crystal & symmetry & case & method & result & experiment \\
\hline
tetragonal OsO$_4$ & #121 & - & LDA+U & elastic tensor component C$_{33}$ 46.61 GPa; elastic tensor component C$_{44}$ 17.52 GPa; isotropic Poisson ratio (VRH) 0.250 & - \\
Lu4Pd5In & P4/mmm & on the lattice of Sc4Pd5In & r²SCAN & elastic tensor component C$_{33}$ 232.7 GPa; elastic tensor component C$_{44}$ 59.42 GPa; isotropic Poisson ratio (VRH) 0.351; polycrystalline longitudinal sound velocity 4.364 km/s; aggregate shear-wave velocity V$_S$ 2.093 km/s; elastic-constant Debye temperature T$_D$ 268.4 K & - \\
trigonal Zr$_3$TiIn$_2$C$_2$ & #156 & - & r²SCAN & elastic tensor component C$_{33}$ 237.2 GPa; elastic tensor component C$_{44}$ 81.99 GPa; isotropic Poisson ratio (VRH) 0.210; polycrystalline longitudinal sound velocity 6.058 km/s; aggregate shear-wave velocity V$_S$ 3.669 km/s; elastic-constant Debye temperature T$_D$ 464.3 K & - \\
CsRbCaFeH6 & P3m1 & - & GGA-PBEsol & elastic tensor component C$_{33}$ 75.79 GPa; elastic tensor component C$_{44}$ 6.00 GPa; isotropic Poisson ratio (VRH) 0.236; polycrystalline longitudinal sound velocity 3.165 km/s; aggregate shear-wave velocity V$_S$ 1.860 km/s; elastic-constant Debye temperature T$_D$ 233.9 K & - \\
tetragonal Hf$_5$CoZn$_4$ & #123 & - & r²SCAN & elastic tensor component C$_{33}$ 161.1 GPa; elastic tensor component C$_{44}$ 25.48 GPa; isotropic Poisson ratio (VRH) 0.379; polycrystalline longitudinal sound velocity 3.916 km/s; aggregate shear-wave velocity V$_S$ 1.729 km/s; elastic-constant Debye temperature T$_D$ 225.2 K & - \\
hexagonal Y$_2$InC & #194 & - & HSE & elastic tensor component C$_{33}$ 161.5 GPa; elastic tensor component C$_{44}$ 37.50 GPa; isotropic Poisson ratio (VRH) 0.225; polycrystalline longitudinal sound velocity 5.011 km/s; aggregate shear-wave velocity V$_S$ 2.985 km/s; elastic-constant Debye temperature T$_D$ 345.9 K & - \\
hexagonal Sc$_2$O$_3$ & #194 & in the Ga$_2$O$_3$ lattice & HSE & elastic tensor component C$_{33}$ 466.9 GPa; elastic tensor component C$_{44}$ 71.76 GPa; isotropic Poisson ratio (VRH) 0.404; polycrystalline longitudinal sound velocity 9.968 km/s; aggregate shear-wave velocity V$_S$ 3.997 km/s; elastic-constant Debye temperature T$_D$ 621.8 K & unstrained Sc2O3 (Ia-3): Poisson's ratio 0.288 (polycrystal, 99.8% dense, ultrasonic pulse-echo), longitudinal speed of sound 8.803 km/s (polycrystal, 99.8% dense, ultrasonic pulse-echo), transverse speed of sound 4.801 km/s (polycrystal, 99.8% dense, ultrasonic pulse-echo) \\
TlAlF6 & R-3 & - & r²SCAN & elastic tensor component C$_{33}$ 93.49 GPa; elastic tensor component C$_{44}$ 52.23 GPa; polycrystalline longitudinal sound velocity 3.638 km/s; aggregate shear-wave velocity V$_S$ 2.288 km/s; elastic-constant Debye temperature T$_D$ 322.0 K & - \\
trigonal In$_4$Pb & #164 & - & GGA-PBEsol & elastic tensor component C$_{33}$ 51.77 GPa; elastic tensor component C$_{44}$ 8.16 GPa; isotropic Poisson ratio (VRH) 0.456; polycrystalline longitudinal sound velocity 2.436 km/s; aggregate shear-wave velocity V$_S$ 0.690 km/s; elastic-constant Debye temperature T$_D$ 78.44 K & - \\
tetragonal HfAu$_4$ & #87 & - & GGA-PBEsol & elastic tensor component C$_{33}$ 211.1 GPa; elastic tensor component C$_{44}$ 76.22 GPa; isotropic Poisson ratio (VRH) 0.376; polycrystalline longitudinal sound velocity 3.607 km/s; aggregate shear-wave velocity V$_S$ 1.608 km/s; elastic-constant Debye temperature T$_D$ 208.5 K & - \\
tetragonal Ta$_4$Mo$_3$ & #139 & - & GGA-PBEsol & elastic tensor component C$_{33}$ 379.3 GPa; elastic tensor component C$_{44}$ 57.16 GPa; isotropic Poisson ratio (VRH) 0.360; polycrystalline longitudinal sound velocity 4.831 km/s; aggregate shear-wave velocity V$_S$ 2.260 km/s; elastic-constant Debye temperature T$_D$ 297.6 K & - \\
HgInPTe & R3m & - & r²SCAN & elastic tensor component C$_{33}$ 102.2 GPa; elastic tensor component C$_{44}$ 16.46 GPa; isotropic Poisson ratio (VRH) 0.324; polycrystalline longitudinal sound velocity 3.492 km/s; aggregate shear-wave velocity V$_S$ 1.783 km/s; elastic-constant Debye temperature T$_D$ 191.1 K & - \\
rhombohedral Zr$_5$C$_4$O & #166 & - & GGA-PBEsol & elastic tensor component C$_{33}$ 396.1 GPa; elastic tensor component C$_{44}$ 154.3 GPa; isotropic Poisson ratio (VRH) 0.221; polycrystalline longitudinal sound velocity 7.924 km/s; aggregate shear-wave velocity V$_S$ 4.742 km/s; elastic-constant Debye temperature T$_D$ 671.2 K & - \\
hexagonal Nb$_4$Cu$_3$ & #191 & - & r²SCAN & elastic tensor component C$_{33}$ 363.3 GPa; elastic tensor component C$_{44}$ 70.90 GPa; isotropic Poisson ratio (VRH) 0.323; polycrystalline longitudinal sound velocity 5.626 km/s; aggregate shear-wave velocity V$_S$ 2.878 km/s; elastic-constant Debye temperature T$_D$ 387.6 K & - \\
tetragonal Pt$_8$Li & #139 & - & GGA-PBEsol & elastic tensor component C$_{33}$ 346.7 GPa; elastic tensor component C$_{44}$ 125.1 GPa; isotropic Poisson ratio (VRH) 0.325; polycrystalline longitudinal sound velocity 4.426 km/s; aggregate shear-wave velocity V$_S$ 2.253 km/s; elastic-constant Debye temperature T$_D$ 307.7 K & - \\
Fe2CoGe & P4/mmm & - & GGA-PBEsol & elastic tensor component C$_{33}$ 313.3 GPa; elastic tensor component C$_{44}$ 79.79 GPa; largest on-site spin moment 2.213 μ_B; magnetocrystalline anisotropy per atom (positive favours an easy axis over an easy plane) 0.039 meV per atom; volumetric magnetocrystalline anisotropy K$_{mc}$ (positive for easy axis, negative for easy plane) 0.559 MJ/m³; μ$_{orb}$ of the most magnetic element 0.052 μ_B & - \\
Nb4Ag3 & P6/mmm & - & GGA-PBEsol & elastic tensor component C$_{33}$ 304.9 GPa; elastic tensor component C$_{44}$ 53.98 GPa; isotropic Poisson ratio (VRH) 0.334; polycrystalline longitudinal sound velocity 5.210 km/s; aggregate shear-wave velocity V$_S$ 2.603 km/s; elastic-constant Debye temperature T$_D$ 336.4 K & - \\
tetragonal V$_5$NiSi$_2$ & #115 & - & GGA-PBEsol & elastic tensor component C$_{33}$ 421.6 GPa; elastic tensor component C$_{44}$ 81.40 GPa; isotropic Poisson ratio (VRH) 0.319; polycrystalline longitudinal sound velocity 7.216 km/s; aggregate shear-wave velocity V$_S$ 3.719 km/s; elastic-constant Debye temperature T$_D$ 538.3 K & - \\
rhombohedral BaPdCuGa & #160 & - & GGA-PBEsol & elastic tensor component C$_{33}$ 83.64 GPa; elastic tensor component C$_{44}$ 10.46 GPa; isotropic Poisson ratio (VRH) 0.335; polycrystalline longitudinal sound velocity 3.513 km/s; aggregate shear-wave velocity V$_S$ 1.750 km/s; elastic-constant Debye temperature T$_D$ 206.8 K & - \\
rhombohedral Li$_2$SnF$_6$ & #146 & - & GGA-PBEsol & elastic tensor component C$_{33}$ 54.95 GPa; elastic tensor component C$_{44}$ 16.69 GPa; isotropic Poisson ratio (VRH) 0.253; polycrystalline longitudinal sound velocity 4.032 km/s; aggregate shear-wave velocity V$_S$ 2.319 km/s; elastic-constant Debye temperature T$_D$ 334.9 K & - \\
tetragonal CsRbNiH$_4$ & #119 & - & GGA-PBEsol & elastic tensor component C$_{33}$ 29.37 GPa; elastic tensor component C$_{44}$ 5.98 GPa; isotropic Poisson ratio (VRH) 0.317; polycrystalline longitudinal sound velocity 2.597 km/s; aggregate shear-wave velocity V$_S$ 1.345 km/s; elastic-constant Debye temperature T$_D$ 163.1 K & - \\
BiAt3 & R-3 & - & vdW-DF2 & elastic tensor component C$_{33}$ 14.67 GPa; elastic tensor component C$_{44}$ 4.12 GPa; isotropic Poisson ratio (VRH) 0.285 & - \\
hexagonal LaZnGe & #194 & - & r²SCAN & elastic tensor component C$_{33}$ 122.1 GPa; elastic tensor component C$_{44}$ 56.93 GPa; isotropic Poisson ratio (VRH) 0.198; polycrystalline longitudinal sound velocity 4.843 km/s; aggregate shear-wave velocity V$_S$ 2.973 km/s; elastic-constant Debye temperature T$_D$ 342.8 K & - \\
rhombohedral Ga$_3$AlBP$_5$ & #160 & - & GGA-PBEsol & elastic tensor component C$_{33}$ 210.1 GPa; elastic tensor component C$_{44}$ 50.35 GPa; isotropic Poisson ratio (VRH) 0.252; Vickers hardness (empirical model) 8.392 GPa; polycrystalline longitudinal sound velocity 6.807 km/s; aggregate shear-wave velocity V$_S$ 3.922 km/s & - \\